Computed values

| formula | space group | case | method | remark | result | expt. |
|---|---|---|---|---|---|---|
| Na2HgS2 | I4/mmm | - | HSE06 hybrid DFT | - | electron effective mass m* 0.35 m0 | - |
| Cd4Hg2Se2Te3S | C2 | - | SevenNet-0+D3(BJ) (machine-learned potential) | - | average volume per atom 31.2 A^3/atom | - |
| Hf2TiNbN4 | P3m1 | - | r2SCAN+rVV10 | - | formation energy per atom -1.80 eV/atom | - |
| CaNbVO6 | Cm | - | PET-OMat-S+D3(BJ) (machine-learned potential) | - | incompressibility 95 GPa | - |
| o-HfO2 | Pca21 | -3% [010] uniaxial strain | DD-RSH-CAM | - | computed Eg 7.05 eV | unstrained HfO2 (monoclinic, P21/c): band gap = 5.8 eV |
| BaTlO6I | P312 | - | SevenNet-0 (machine-learned potential) | - | incompressibility 72 GPa | - |
| La3RuZn2 | P4/mmm | -1.6% biaxial strain in the (001) plane | OFR2 | - | average volume per atom 24.0 A^3/atom | - |
| anti-CdI2-type Ti2O | - | - | DFT (PBEsol) | - | average volume per atom 11.9 A^3/atom | - |
| Mg7BeSe8 (magnesium beryllium selenide) | P3m1 | - | PET-OMat-S+D3(BJ) (machine-learned potential) | - | mean phonon thermal conductivity κph at a temperature of 300 K 8.020 W/(m K); κph(300 K) perpendicular to the c axis 7.763 W/(m K); lattice contribution to the c-axis thermal conductivity at 300 K 8.533 W/(m K); directionally averaged lattice thermal conductivity at 300 K without isotope scattering 8.424 W/(m K) | - |
| CaZn2GaSi | I-4m2 | on the lattice of CaZn2AlSi | DFT (PBEsol) | - | computed Eg 0.00 eV | - |
| CrMoSi4C6 | P3m1 | - | HSE06 hybrid DFT | - | average DOS within approximately ±0.4 eV of the Fermi level 0.132 states/eV per atom; spin polarization P close to the Fermi level 23.28 %; max. atomic spin moment ms 2.134 Bohr magnetons | - |
| C54 TiSi2 | Fddd | -1.6% biaxial strain in the (100) plane | r2SCAN meta-GGA | - | longest Ti–neighbour distance in the first coordination sphere 2.743 Å; lattice strain Δd/d0 of the (100) planes 0.501 % | - |
| Mg3NSb | Pm-3m | at p = 10 GPa | PBEsol on HSE06 bands + SOC | - | isotropically averaged electron mobility μe at 300 K 430.8 cm²/Vs; directionally averaged hole mobility at 300 K 355.9 cm²/Vs | - |
| HfZrPt2S6Se2 | Cm | - | HSE06+D3(BJ) | - | hole eff. mass (directional harmonic avg.) 0.641 m0; Voigt–Reuss–Hill shear modulus 37.18 GPa; VRH Young's modulus 90.44 GPa; Γ-point frequency of the computational cell's topmost phonon branch 351.6 cm⁻¹; energy of mixing ΔE_mix (reference states: ZrPtS3Se and HfPtS3Se, both in space group P3m1) 0.254 meV/atom; νH 0.216 | - |
| intermetallic Ti2Bi | I4/mmm | - | DFT (PBEsol) | - | lowest optical-branch frequency at the BZ center (negative for an imaginary mode) 67.63 cm⁻¹ | - |
| MgHgS2 (magnesium mercury sulfide) | P-4m2 | -2% [100] uniaxial strain | DFT (PBEsol) | - | lowest optical-branch frequency at the BZ center (negative for an imaginary mode) 48.30 cm⁻¹ | - |
| Mg2GaGe (magnesium gallium germanide) | C2 | - | HSE06 hybrid DFT | - | average DOS within approximately ±0.4 eV of the Fermi level 0.170 states/eV per atom | - |
| Hg4MgSe4Te | Imm2 | - | mBEEF | - | formation energy per atom -0.40 eV/atom | - |
| LaCuHfS4 (lanthanum copper hafnium sulfide) | Imma | - | PET-OMAD-S (machine-learned potential) | - | Voigt–Reuss–Hill shear modulus 24.66 GPa; VRH Young's modulus 65.53 GPa; νH 0.329; aggregate compressional wave velocity VP 4.199 km s⁻¹; speed of sound (shear waves, polycrystal) 2.120 km s⁻¹; θD from the mean sound velocity 252.5 K | - |
| Zn3CdSeS2Te | Cm | - | PET-OMat-S (machine-learned potential) | - | incompressibility 53 GPa | - |
| LaAg2InO4 (lanthanum silver indium oxide) | P-3m1 | - | HSE06 hybrid DFT | - | formation energy per atom -1.57 eV/atom | - |
| ZnTiO3 | P-1 | +2% biaxial strain in the (001) plane | r2SCAN meta-GGA | without LO-TO splitting | highest-frequency Γ mode without LO–TO splitting 849 cm⁻¹ | - |
| Ti4N3 (titanium nitride) | Cmmm | -2.25% [010] uniaxial strain | MACE-MPA-0 (machine-learned potential) | - | average volume per atom 10.7 A^3/atom | - |
| 2H-CuAlO2 | P63/mmc | -1.5% uniaxial strain along [1-100] | HSE06 hybrid DFT | - | computed Eg 3.51 eV | - |
| In2AlAs3 (indium aluminum arsenide) | Imm2 | - | r2SCAN meta-GGA | - | ρ_calc 5.042 g/cm3; average nearest-neighbor distance 2.518 Å; cell parameter a 4.212 Å; b lattice parameter 12.63 Å; cell parameter along the c axis 5.960 Å; average of the 4 shortest interatomic distances from the As site 2.582 Å | - |
| LuZrTi2P2 (lutetium zirconium titanium phosphide) | I4mm | - | DFT-LDA | - | average DOS within approximately ±0.2 eV of the Fermi level 0.697 states/eV per atom | - |
| CsKBe2Br6 (cesium potassium beryllium bromide) | Cm | -0.75% (100) biaxial strain | MN12-SX | - | computed Eg 4.72 eV | - |
| intermetallic Ta2AuAl | Cmm2 | - | DFT (PBEsol) | - | electron-phonon resistivity at 300 K 31.2 uOhm cm | - |
| Cs2TaOBrCl4 | I4mm | - | DFT-LDA | - | formation energy per atom -2.26 eV/atom | - |
| InAl4N5 | Imm2 | -3% biaxial strain in the (001) plane | M05-2X | - | computed Eg 6.60 eV | Al0.8In0.2N (alloy, P63mc): band gap = 4.44 eV (film, in the basal plane, 300 K, spectroscopic ellipsometry) |
| intermetallic Ni3Sn | P63/mmc | -1.2% [1-100] uniaxial strain | HSEsol+SOC | - | average DOS within approximately ±0.2 eV of the Fermi level 0.307 states/eV per atom; strain energy 1.335 meV/atom; longitudinal stress in uniaxial tension (+) or compression (−) -2.988 GPa | - |
| WV2S2Se4 | Cm | - | DFT-LDA | doubtful: it includes the strain energy of another functional's geometry | formation energy per atom -0.79 eV/atom | - |